DFT results

When Ag3Au (Cmmm, orthorhombic) (+1.5% uniaxial strain along [001]) is calculated with DFT-PBE, the mean atomic volume is 17.9 Å3/atom.
As measured, RuBaO3 (R-3m) has a volume of 13.78 Å³/atom (diffraction). We ran DFT-PBEsol on cubic perovskite RuBaO3 (Pm-3m, cubic) and found that its mean atomic volume is 12.7 Å3/atom.
We ran MACE-MPA-0 (machine-learned potential) on SnNi4V4Si3 (P-43m, cubic) and found that its mean atomic volume is 14.5 Å3/atom.
We ran PET-MAD-S 1.6 (machine-learned potential) on InGaN2 (Cm, monoclinic) and found that its mean atomic volume is 13.4 Å3/atom.
We ran DFT-PBEsol on ZrNb2SiO8 (Pmm2, orthorhombic) and found that its mean atomic volume is 10.3 Å3/atom.
When ZrTiSi2 (Pmmm) is calculated with DFT (LDA), the mean atomic volume is 15.4 Å3/atom.
We ran revPBE+D3(BJ) on ZnMgO2 (P4/mmm, tetragonal) (-0.75% biaxial strain in the (100) plane) and found that its mean atomic volume is 9.6 Å3/atom.
We ran MACE-MPA-0 (machine-learned potential) on Sn2BiNaO6 (P4mm, tetragonal) (at 1.5 GPa) and found that its mean atomic volume is 13.8 Å3/atom.
When inverse Heusler NiFe2Si (at 5 GPa) is calculated with PET-OMat-S (machine-learned potential), the mean atomic volume is 10.9 Å3/atom.
When Ga2AlP3 (I-4m2) (+1% uniaxial strain along [100]) is calculated with MACE-MPA-0 (machine-learned potential), the mean atomic volume is 20.9 Å3/atom.
When GaIn3AsSb3 (Cm, monoclinic) (-1.5% uniaxial strain along [100]) is calculated with DFT-PBEsol, the mean atomic volume is 31.1 Å3/atom.
When TiReS3Se (P3m1) is calculated with DFT (LDA), the mean atomic volume is 17.7 Å3/atom.
When GeBi4Te7 (P-3m1, trigonal) is calculated with r²SCAN+rVV10, the mean atomic volume is 33.5 Å3/atom.
We ran DFT-PBEsol on V4ZnC3 (P63/mmc) and found that its mean atomic volume is 10.2 Å3/atom.
We ran DFT-PBEsol on Na4BN2Cl (P4/mmm, tetragonal) (remark: doubtful) and found that its mean atomic volume is 25.9 Å3/atom.
We ran DFT-PBE on Cu2MgGeTe4 (I-4, tetragonal) and found that its mean atomic volume is 29.8 Å3/atom.